1. SOD-MgO: PBE volume per atom 14.9 Å³ per atom [measured: MgO (Fm-3m): volume = 9.35 Å³/atom (300 K, diffraction)]
2. ScPb2BiO6 in Fm-3m: SevenNet-l3i5 (machine-learned potential) volume per atom 14.6 Å³ per atom
3. Sn2F3I in Cmcm, -0.5% uniaxial strain along [100]: LDA volume per atom 20.8 Å³ per atom [measured: unstrained Sn2F3I (Cmcm): volume = 22.97 Å³/atom (diffraction)]
4. ScSn2TaO6 in Pmm2: PBE volume per atom 14.4 Å³ per atom
5. ordered Cd0.5Hg0.5I2 in P-4m2: MACE-MPA-0+D3(BJ) (machine-learned potential) volume per atom 40.1 Å³ per atom
6. TaNb2P3 in Immm: PBE volume per atom 16.3 Å³ per atom
7. K2OsBr6 in Fm-3m: PET-OMat-S (machine-learned potential) volume per atom 32.6 Å³ per atom [measured: volume = 30.35 Å³/atom (diffraction)]
8. CdZn2S2Se in P3m1, -1.2% biaxial strain in the (0001) plane: Stillinger-Weber (force field) volume per atom 21.9 Å³ per atom
9. Y3Sc2InP6 in P3m1: PBEsol volume per atom 20.4 Å³ per atom
10. Ag3AsSe3 in R3c, at a pressure of 1.5 GPa: r2SCAN volume per atom 22.8 Å³ per atom [measured: Ag3AsSe3 (R3c) at ambient pressure: volume = 23.06 Å³/atom (diffraction)]
11. ordered Sn0.5Si0.5C in P6_3mc: PET-OMAD-S (machine-learned potential) volume per atom 13.1 Å³ per atom
12. PdSe in P42/m: PET-OMAD-S (machine-learned potential) volume per atom 19.5 Å³ per atom [measured: PdSe (P42/mbc): volume = 19.50 Å³/atom (153 K, diffraction)]